Computed values

We ran PET-OMAD-S (machine-learned potential) on CaAg2Ga3 [P6/mmm] and found that its formation enthalpy is -0.29 eV per atom.
We ran DFT (r2SCAN) on Mo5Co [Cmmm] and found that its near-Fermi-level density of states (DOS, window half-width ≈ 0.2 eV) is 0.730 states/eV per atom, its spin polarization P close to the Fermi level is 6.70 % and its max. atomic spin moment ms is 1.830 μ_B.
We ran SevenNet-l3i5 (machine-learned potential) on orthorhombic Ag3CuSn2 [Amm2, No. 38] and found that its formation enthalpy is 0.04 eV per atom.
When vysotskite (PdS) (uniaxial strain ∥ [100]: +1.2%) is calculated with DFT (r2SCAN), the atomic volume is 17.4 Å³ per atom. Experimentally, unstrained PdS (P42/m) has a volume of 17.08 Å³/atom (diffraction).
When Ir2Ni4In2C [P4/mmm] is calculated with DFT-PBEsol, the near-Fermi-level density of states (DOS, window half-width ≈ 0.2 eV) is 0.397 states/eV per atom.
We ran PBE0 on orthorhombic B3N2P [Fmm2, No. 42] (at p = 3 GPa) and found that its calculated minimum direct band gap is 1.961 eV and its median of the energy distribution of optical transitions is 7.046 eV.
When CsBrCl2 [P63/mmc] (+3% biaxial strain in the (0001) plane, other dimensions held) is calculated with hybrid DFT (HSE06), the calculated minimum direct band gap is 4.002 eV.
When orthorhombic C10H6N4O4 [Fmmm, No. 69] is calculated with PET-MAD-S 1.6+D3(BJ) (machine-learned potential), the minimum optical phonon frequency ω_min at the Γ point (imaginary modes negative) is 90.38 1/cm.